Simulation summary

When AlAsO4 (I-4, tetragonal) (using the AlPO4 cell parameters) is calculated with GGA-PBEsol, the incompressibility is 25 GPa. Measurements on unstrained AlAsO4 (low-quartz type, P3121) find a bulk modulus of 36 GPa (single crystal, single-crystal X-ray diffraction in diamond-anvil cell).
When AgBi2Sb2 (P-3m1, trigonal) (pressurized to 2 GPa) is calculated with GGA-PBEsol, the N(E) within ~0.2 eV of EF is 0.464 states/eV per atom.
We ran GGA-PBE on ordered Ga0.4Al0.6As0.8Sb0.2 (R3m, rhombohedral) (+2.4% equibiaxial strain in (10-10)) and found that its computed E_gap is 0.00 eV.
We ran GGA-PBEsol on HfO4V (Pmn2_1, orthorhombic) and found that its net magnetization is 0.17 μ_B/atom.
We ran GGA-PBE on NiIn2S4 (Fd-3m) (-2.25% uniaxial strain along [111]) and found that its net magnetization is 0.20 μ_B/atom.
When 2H-LiNbS2 (P63/mmc) (-3.6% uniaxial strain along [11-20]) is calculated with GGA-PBEsol, the average lateral strain is 0.827 %.
We ran PET-MAD-S 1.6+D3(BJ) (machine-learned potential) on Sb2Se2Te (R3m, rhombohedral) (-1.5% equibiaxial strain in (0001)) (remark: without LO-TO splitting) and found that its highest-frequency Γ mode without LO–TO splitting is 199 cm⁻¹.
When NbO4Ru (Cmmm, orthorhombic) (+2.4% equibiaxial strain in (100)) is calculated with revPBE, the N(E) within ~0.2 eV of EF is 0.618 states/eV per atom, the spin polarisation of the electronic states near the Fermi level is -7.83 % and the largest atomic spin magnetic moment is 0.115 μB.
When alpha-O4SZn (under uniaxial strain of -1.6% in the [010] direction) is calculated with HSE06@PBE (remark: doubtful: the cell may not be fully relaxed), the computed lowest direct band-gap energy E_dir is 6.268 eV.
We ran WC on ScAu2NiO4 (P-3m1) (remark: not the ground state; doubtful: it includes the strain energy of another functional's geometry) and found that its enthalpy of formation is -1.36 eV per atom.
When BaSrMnSnO6 (P3m1) is calculated with GGA-PBEsol (remark: doubtful: it includes the strain energy of another functional's geometry), the enthalpy of formation is -2.19 eV per atom.
When diamond cubic Si (Fd-3m) is calculated with GGA-PBE, the atomic volume is 20.4 Å³ per atom. In experiments on it, the volume is 20.02 Å³/atom (diffraction).
We ran r2SCAN meta-GGA on FePd2Pt (Fmmm) (spins alternating (100) planes) and found that its N(E) within ~0.4 eV of EF is 0.715 states/eV per atom and its largest atomic spin magnetic moment is 3.540 μB.
We ran DFT-LDA on ordered SrZr0.5Hf0.5O3 (P4mm, tetragonal) (remark: doubtful: it includes the strain energy of another functional's geometry) and found that its enthalpy of formation is -3.81 eV per atom.
We ran PBE+U on LiLuMn3O8 (P3m1) and found that its enthalpy of formation is -2.35 eV per atom.
When ordered Sn0.5Ge0.5 (I-4m2, tetragonal) (+0.5% equibiaxial strain in (110)) is calculated with GGA-PBE, the N(E) within ~0.2 eV of EF is 0.459 states/eV per atom, the mean magnitude of the group velocity on the Fermi surface is 12.05 10⁵ m/s, the elastic strain energy is 0.366 meV atom⁻¹ and the mean in-plane stress (negative in compression) is 0.546 GPa.
When CN2Nb2Ta (C2/m, monoclinic) is calculated with GGA-PBEsol (remark: doubtful: it includes the strain energy of another functional's geometry), the enthalpy of formation is -1.01 eV per atom.
We ran GGA-PBEsol on B3CoNi2 (C2/m, monoclinic) (pressurized to 3 GPa) and found that its atomic volume is 7.7 Å³ per atom.
We ran EAM (force field) on CoPd (P-6m2, hexagonal) (under uniaxial strain of -1.5% in the [0001] direction) (remark: without LO-TO splitting) and found that its highest-frequency Γ mode without LO–TO splitting is 273 cm⁻¹.
When HfO6Si2 (C222, orthorhombic) (pressurized to 12 GPa) is calculated with HSE06 hybrid DFT, the computed lowest direct band-gap energy E_dir is 5.966 eV.
When AsIn3Sb2 (Imm2, orthorhombic) (+2.25% equibiaxial strain in (001)) is calculated with PET-OMAD-S (machine-learned potential), the atomic volume is 32.9 Å³ per atom.
We ran LAK on Cd2MgTe3 (Immm, orthorhombic) (remark: doubtful) and found that its N(E) within ~0.2 eV of EF is 0.157 states/eV per atom.
We ran GGA-PBE on NiPt3Si4 (Pm, monoclinic) (-2% equibiaxial strain in (001)) and found that its atomic volume is 14.3 Å³ per atom.
When Si4VZr (P2/c, monoclinic) is calculated with GGA-PBEsol, the average V-site bond length (10 nearest neighbors) is 2.668 angstrom.